Calculated properties

B1 ZnO was studied in DFT-HSE06, where its theoretical lowest direct bandgap equals 3.92 eV, its calculated density equals 6.92 g/cm³ and its formation energy ΔEcp relative to the most competing phases equals 132 meV/atom. When it is measured, the density is 6.91 g/cm³ (rock salt). When ZnO (wurtzite, P63mc) is measured, the band gap is 3.37 eV.
Within DFT-r2SCAN, Ta2Ni3S8 in No. 55 is found to have a theoretical lowest direct bandgap of 0.82 eV.
Within DFT-HSE06, KSbS2 in No. 15 is found to have a theoretical lowest direct bandgap of 2.33 eV. Measurements on it find a band gap of 1.67 eV (polycrystal, 300 K, database entry flagged as not calculated).
RbCdF3 in I4/mcm was studied in DFT-HSE06, where its theoretical lowest direct bandgap equals 5.28 eV.
CsBa2GeS4Cl in No. 14 was studied in DFT-HSE06, where its theoretical lowest direct bandgap equals 3.80 eV.
Tb5O4I3Cl4 in No. 148 was studied in DFT-HSE06 (remark: 4f levels left out), where its theoretical lowest direct bandgap equals 4.07 eV.
SrHg2GeF6 in Fm-3m was studied in DFT-HSE06, where its theoretical lowest direct bandgap equals 3.85 eV.
InBAs2 in No. 122 was studied in DFT-HSE06, where its theoretical lowest direct bandgap equals 1.35 eV.
Within DFT-HSE06, Rb7NaZn2O6 in P-1 is found to have a theoretical lowest direct bandgap of 3.21 eV.
Within DFT-HSE06, KSmSe2 in R-3m (remark: 4f levels left out) is found to have a theoretical lowest direct bandgap of 3.34 eV.
BeThB2O6 in P21 was studied in DFT-HSE06, where its theoretical lowest direct bandgap equals 6.47 eV.
Within DFT-HSE06, CsAg3Te2 in No. 12 is found to have a theoretical lowest direct bandgap of 1.10 eV.